First-principles data

Q: What does DFT-HSE06 give for Tl2CeAg2S4 (C2/m)?
A: The V/N is 24.8 A^3/atom.

Task: estimate the DFT-r2SCAN result for Mo7Ta (Im-3m).
Answer: V/N 15.9 A^3/atom

Task: estimate the DFT-r2SCAN result for Ru2Dy5Te2 (Cmce).
Answer: V/N 25.8 A^3/atom

Q: What does DFT-r2SCAN give for orthorhombic Ca2Si?
A: The V/N is 27.5 A^3/atom.

Q: What does DFT-r2SCAN give for In5Mg7 (C2/m)?
A: The V/N is 23.0 A^3/atom.

Task: estimate the DFT-r2SCAN result for Al2C (P63/mmc).
Answer: V/N 13.1 A^3/atom

Q: What does r²SCAN+rVV10 give for InPt7Sb2 (I4/mmm)?
A: The V/N is 17.9 A^3/atom.

Task: estimate the DFT-r2SCAN result for Pt6ZrTb (P4/mmm).
Answer: V/N 16.7 A^3/atom

Task: estimate the r²SCAN+U result for BaSm2CoO5 (Imm2).
Answer: V/N 14.6 A^3/atom
Experiment gives BaSm2CoO5 (Immm) a volume of 14.54 Å³/atom (diffraction).

Task: estimate the DFT-r2SCAN result for SnPd2Ba2 (Immm) (no spin).
Answer: V/N 28.2 A^3/atom

Q: What does DFT-HSE06 give for TbCu3Te3 (R-3)?
A: The V/N is 24.3 A^3/atom.

Q: What does DFT-r2SCAN give for Fe5B2 (Cmmm)?
A: The V/N is 9.7 A^3/atom.

Q: What does r²SCAN+U give for MnSnP2O8 (P21/m)?
A: The V/N is 12.4 A^3/atom.

Q: What does DFT-r2SCAN give for ZnPdSc (Cmcm)?
A: The V/N is 17.1 A^3/atom.

Q: What does DFT-HSE06 give for ZnTl6Cl8 (Fm-3m)?
A: The V/N is 34.8 A^3/atom.

Task: estimate the r²SCAN+rVV10 result for NaInTe2 (Ibam).
Answer: V/N 30.9 A^3/atom
Measurements on NaInTe2 (I4/mcm) find a volume of 31.53 Å³/atom (diffraction).